Simulation summary

tetragonal RaEuCl4 in P4/mmm by HSE06 hybrid DFT => calculated electronic band gap 3.46 eV
cubic NaGdCu6O8 in Pm-3 by r2SCAN meta-GGA => calculated electronic band gap 0.12 eV
rhombohedral W7Mo in R-3m by r2SCAN meta-GGA => calculated electronic band gap 0.00 eV
trigonal EuMg2OsH8 in P-3m1 by HSE06 hybrid DFT => calculated electronic band gap 2.11 eV
K2HfBr6 in P21/c by HSE06 hybrid DFT => calculated electronic band gap 4.53 eV
orthorhombic Am3AsSe2 in Immm by HSE06 hybrid DFT => calculated electronic band gap 0.00 eV
BaCaMoF7 in P21/c by HSE06 hybrid DFT => calculated electronic band gap 4.47 eV
K3NaPa2Te6 in C2/m by HSE06 hybrid DFT => calculated electronic band gap 2.50 eV
Li2MnIrO6 in C2 by HSE06 hybrid DFT => calculated electronic band gap 1.83 eV
triclinic Mn2OF2 in P1 by HSE06 hybrid DFT => calculated electronic band gap 2.73 eV
triclinic C21H12ClN3O in P-1 by HSE06 hybrid DFT => calculated electronic band gap 3.06 eV
trigonal Rb3KMn2Cl8 in P-3m1 by r2SCAN+U+rVV10 => calculated electronic band gap 4.49 eV
orthorhombic Ca2AcNbN4 in Pmn21 by HSE06 hybrid DFT => calculated electronic band gap 3.01 eV
monoclinic (BBrCl2)(BCl3) in Pm by HSE06 hybrid DFT => calculated electronic band gap 5.37 eV
La5CuTi2O7S5 in Pnma by HSE06 hybrid DFT => calculated electronic band gap 2.44 eV; vs experiment: band gap = 1.9 eV
orthorhombic YBO2Se in Cmc21 by HSE06 hybrid DFT => calculated electronic band gap 3.28 eV; vs experiment: band gap = 3.45 eV (optical)
Ba4PdIn3 in Pmm2 by r2SCAN meta-GGA => calculated electronic band gap 0.00 eV
monoclinic YRhO3 in C2/c by HSE06 hybrid DFT => calculated electronic band gap 2.62 eV
monoclinic K3MnSc2S6 in C2/m by HSE06 hybrid DFT => calculated electronic band gap 1.41 eV
CsRbCa2Sb2 in P4mm by HSE06 hybrid DFT => calculated electronic band gap 2.24 eV
tetragonal BaRhIrP2 in I-4m2 by r2SCAN meta-GGA => calculated electronic band gap 0.00 eV
monoclinic PdSe2Cl2 in C2/m by HSE06 hybrid DFT => calculated electronic band gap 0.57 eV
monoclinic Na2UZrN4 in P2/m by HSE06 hybrid DFT => calculated electronic band gap 2.25 eV
monoclinic Y4AuAsTe2 in P2/m by r2SCAN+rVV10 => calculated electronic band gap 0.00 eV